DFT results

At the MACE-MPA-0+D3(BJ) (machine-learned potential) level, CuSbPCl in #156 shows a formation enthalpy of -0.22 eV atom⁻¹. According to GW (G0W0 from PBE), HfZrGeO6 in P3m1 has a calculated minimum direct band gap of 3.366 eV. According to DFT-r2SCAN, a nanosheet of MoWS₄ (strained +4% along both in-plane axes) has a calculated minimum direct band gap of 1.413 eV. At the SevenNet-l3i5 (machine-learned potential) level, Sr3SnTi2O9 in P4/mmm shows a formation enthalpy of -2.82 eV atom⁻¹. At the LAK level, CsCl-type AgMg (remark: doubtful: it includes the strain energy of another functional's geometry) shows an energy difference ΔE with respect to the P3m1 phase of -105.5 meV per atom. According to TPSS, Ta in #229 has a volume of 18.0 A^3/atom. In the lab, it shows a volume of 18.01 Å³/atom (diffraction). At the LDA (VWN) level, SnZn₂SiO₆ in #146 ((0001)-plane biaxial strain: +2.4%) shows a calculated minimum direct band gap of 2.183 eV. At the DFT-PBEsol level, WC-type MoP (under 2.5 GPa pressure) shows a density of states within about 0.2 eV of the Fermi energy of 0.383 states/eV per atom and a ⟨v_F⟩ of 6.308 10⁵ m/s. According to DFT-PBE, CaFCl in P63/mmc (+2% biaxial strain in the (11-20) plane) (remark: without LO-TO splitting) has a highest Γ-point phonon frequency of 321 1/cm. At the DFT (LDA) level, InBa₂SbO₆ in #123 shows a formation enthalpy of -2.44 eV atom⁻¹. At the PET-OMat-S (machine-learned potential) level, Cu₂O in #224 (+3% [111] uniaxial strain, lateral dimensions fixed) (remark: without LO-TO splitting) shows a highest Γ-point phonon frequency of 601 1/cm. In the lab, unstrained Cu2O (cuprite, Pn-3m) shows a highest zone-centre phonon of 605 cm⁻¹ (single crystal, infrared reflectance with Kramers-Kronig transformation). According to DFT-PBE, GaNi₂Dy in #62 has a volume of 16.1 A^3/atom. According to DFT-r2SCAN, V₇NaO₁₂ in #148 has a highest spin moment of any atom of 2.350 μB. At the DFT-PBE level, monoclinic HfO₂ shows a minimum distance from Hf to its nearest neighbors of 2.060 Å and a longest Hf–X distance (X = first-shell neighbor) of 2.261 Å. According to MACE-MPA-0 (machine-learned potential), CdPbTe₂ in #12 ((001)-plane biaxial strain: -1.5%) has an E_strain of 3.353 meV per atom and an average in-plane stress (tensile positive) of -1.143 GPa. At the DFT (LDA) level, Sn₃ZnO₄ in #99 (under 6 GPa pressure) (remark: doubtful: the gap is so narrow that the bands may be inverted) shows a CBM effective mass of 0.41 m_e. At the DFT-PBEsol level, Ta5Ti2C6Si in R3m shows a density of states within about 0.4 eV of the Fermi energy of 0.400 states/eV per atom. At the DFT-PBEsol level, Ru₂CaSrO₆ in #121 shows a density of states within about 0.2 eV of the Fermi energy of 0.541 states/eV per atom, a spin polarization near the Fermi level of -31.05 % and a highest spin moment of any atom of 1.249 μB. According to DFT-PBEsol, Al₄GaP₅ in #160 has a CBM effective mass of 0.33 m_e. According to HSE06@PBE, InGaSe2 in P63mc (-1.5% biaxial strain in the (0001) plane, other dimensions held) has a calculated band gap of 1.38 eV. At the DFT-r2SCAN level, Os3NiSb3As5 in Pm (-2% biaxial strain in the (001) plane) (remark: doubtful) shows a density of states within about 0.4 eV of the Fermi energy of 0.245 states/eV per atom. At the vdW-DF-C09 level, Nowotny–Juza ZnLiP shows a volume of 15.6 A^3/atom. In the lab, it shows a volume of 16.08 Å³/atom (diffraction). According to HSEsol, Y2SnSiO7 in Cm (on the lattice of Y2GeSiO7) has a calculated band gap of 5.29 eV. At the PBEsol+D3(BJ) level, Ga₂In₂S₂TeSe in #157 shows a calculated band gap of 0.00 eV.